First-principles data

At the r²SCAN+rVV10 level, Cu2MnSiSe4 (Pc) shows a net magnetic moment of 0.00 μB/atom. At the r2SCAN level, B33 zirconium cobalt shows a bulk modulus of 128 GPa. In experiments on ZrCo (Pm-3m), the bulk modulus is 140 GPa (polycrystal, 296 K, ultrasonic). At the r2SCAN level, KSnI3 (Pnma) shows a density of 4.18 g/cm³, an energy above competing phases of 1 meV/atom and a cohesive energy of 2.58 eV/atom. According to r²SCAN+rVV10, niobium disulfide (P-6m2, #187) has a density of 4.06 g/cm³, an energy above competing phases of 28 meV/atom, a cohesive energy of 5.51 eV/atom and a states at Fermi level of 0.47 per eV per atom. Measurements on NbS2 (phase not stated) find a cohesive energy of 5.68 eV per atom. Measurements on NbS2 (rhombohedral, R3m) find a density of 4.4 g/cm³ (298 K). At the HSEsol level, vacancy-ordered double perovskite rubidium hexaiodopalladate shows a volume of 38.5 Å³/atom. Experiment gives Rb2PdI6 (Fm-3m) a volume of 38.87 Å³/atom (diffraction). According to HSE06, BaCuThPS2 (Cmcm) has a computed band gap of 1.28 eV. At the r2SCAN level, titanium dioxide-II shows a formation energy of -3.32 eV/atom. In the lab, TiO2 (phase not stated) shows a formation enthalpy of -912 kJ/mol, or -3.15 eV/atom (298 K). According to r2SCAN, Heusler GaNi2Ti (Fm-3m, #225) has a density of 7.87 g/cm³, a cohesive energy of 4.76 eV/atom and a states at Fermi level of 0.84 per eV per atom. According to r²SCAN+rVV10, HgTl2S (R-3m) (no spin) has a density of 9.18 g/cm³, a cohesive energy of 2.39 eV/atom and a states at Fermi level of 0.19 per eV per atom. At the r2SCAN level, Eu2C6HS (R3m, #160) shows a net magnetic moment of 1.36 μB/atom. At the HSEsol level, Rb2LiAs7 (Cm) shows a computed band gap of 2.16 eV. According to r2SCAN, In2Ga3P3S3 (Pmm2) has a computed band gap of 1.57 eV. According to r2SCAN, G-phase Co16Ge7Hf6 has a formation energy of -0.39 eV/atom. At the HSE06 level, Mg2MnO3 (P2/c, #13) shows a volume of 9.8 Å³/atom. According to HSE06, AcCs2I6Na (P21/c, #14) has a computed least direct gap of 4.95 eV. According to r²SCAN+U, F6MnPd2 (R3, #146) has a net magnetic moment of 0.56 μB/atom. At the HSE06 level, BaFe2Se3 (Amm2, #38) shows a computed least direct gap of 2.06 eV. Experiment gives BaFe2Se3 (Pnma) a band gap of 0.25 eV (single crystal, 300 K, optical conductivity onset from reflectivity). According to r2SCAN, AgBa2FeO4 (P4/mmm, #123) has a net magnetic moment of 0.00 μB/atom. At the r2SCAN level, Te4O11F2 (C2/c) shows a formation energy of -1.05 eV/atom. At the HSE06 level, PtScSn (P-62c, #190) shows a computed band gap of 0.00 eV. According to r²SCAN+rVV10, Ag3CsTe2 (P-1, #2) (NSP calculation) has a shear modulus of 12.2 GPa and a Young's modulus of 32.3 GPa. At the r²SCAN+rVV10 level, LiCu3HfS4 (P-43m) shows a volume of 18.9 Å³/atom. At the r²SCAN+U level, CaCo2MnO6 (Cmcm, #63) shows a volume of 11.3 Å³/atom. According to r2SCAN, MgPtIn2 (Cmcm) has a bulk modulus of 89 GPa. According to PBE, LaPtSb (P63mc) has a volume of 27.9 Å³/atom. According to HSE06, CaCuO2 (P4/mmm) has a volume of 11.8 Å³/atom. At the PBE level, B2Ir2Y (Fddd, #70) shows a shear modulus of 47.5 GPa and a Young's modulus of 132 GPa. At the r2SCAN level, CaTa2O4 (Pmc21) shows a net magnetic moment of 0.00 μB/atom. According to r2SCAN, CaTiO3 (R3c) has a volume of 11.3 Å³/atom. In the lab, CaTiO3 (Pnma) shows a volume of 11.18 Å³/atom (diffraction). According to PBE, Ag2Al2Ba (I4/mmm, #139) has a formation energy of -0.23 eV/atom. According to r²SCAN+U+rVV10, Cl6K2MnTi (Pmc21, #26) has a density of 2.58 g/cm³ and an energy above competing phases of 9 meV/atom. According to r2SCAN, Cr2H13Zr5 (I-4m2, #119) has a volume of 8.9 Å³/atom.